Simulation summary

With PBE, we obtain for gray tin (elemental tin) a volume of 36.8 Å³ per atom. Experiment gives it a volume of 34.19 Å³/atom (diffraction).
Calculations on In$_{3}$PAs$_{2}$ in #156 (+1.5% biaxial strain in the (0001) plane) with SevenNet-l3i5 (machine-learned potential) yield a volume of 29.2 Å³ per atom.
Calculations on NdLa in R-3m (-1.5% biaxial strain in the (0001) plane) with MACE-MPA-0 (machine-learned potential) yield a volume of 35.3 Å³ per atom.
With MACE-MPA-0+D3(BJ) (machine-learned potential), we obtain for BaLaGaO$_{4}$ in #107 (-3% uniaxial strain along [001]) a volume of 14.1 Å³ per atom. In the lab, unstrained BaLaGaO4 (P212121) shows a volume of 15.42 Å³/atom (diffraction).
With r2SCAN, we obtain for ordered Si$_{2.25}$Ge$_{0.75}$N$_{4}$ in #1 (-0.5% biaxial strain in the (100) plane) a volume of 10.8 Å³ per atom.
With PBE, we obtain for LiBe$_{2}$CdGe in #129 a volume of 15.8 Å³ per atom.
With PBEsol, we obtain for Ba$_{3}$TaTi$_{2}$O$_{9}$ in #123 (-1% biaxial strain in the (001) plane) a volume of 12.8 Å³ per atom.
Calculations on ordered Cd$_{0.5}$Zn$_{0.5}$Sn$_{2}$O$_{5}$ in #38 (+2% biaxial strain in the (010) plane) with PBEsol yield a volume of 13.9 Å³ per atom.
Calculations on ordered Mg$_{0.5}$Zn$_{0.5}$O in #46 with rigid-ion Morse (force field) yield a volume of 11.9 Å³ per atom.
With PBE, we obtain for BiAuNiSn in #156 a volume of 21.8 Å³ per atom.
Calculations on ordered Cd$_{0.5}$Zn$_{0.5}$Te in #156 with PET-MAD-S 1.6 (machine-learned potential) yield a volume of 31.8 Å³ per atom.
Calculations on InAl3Sb4 in Amm2 with PET-OMat-S+D3(BJ) (machine-learned potential) yield a volume of 30.5 Å³ per atom.
Calculations on Sb$_{3}$Ga$_{3}$N$_{4}$As$_{2}$ in #156 with PET-MAD-S 1.6 (machine-learned potential) yield a volume of 19.4 Å³ per atom.
With PET-OMat-S (machine-learned potential), we obtain for Hf$_{2}$Zr$_{2}$CN$_{3}$ in #160 (+2% uniaxial strain along [0001]) a volume of 12.3 Å³ per atom.
Calculations on L12 TiCo3 in Pm-3m with PBE yield a volume of 11.7 Å³ per atom. Experiment gives it a volume of 11.80 Å³/atom (diffraction).
Calculations on lithium fluoride in #225 (at 5 GPa) with WC yield a volume of 7.8 Å³ per atom. Measurements on LiF (Fm-3m) at ambient pressure find a volume of 8.17 Å³/atom (diffraction).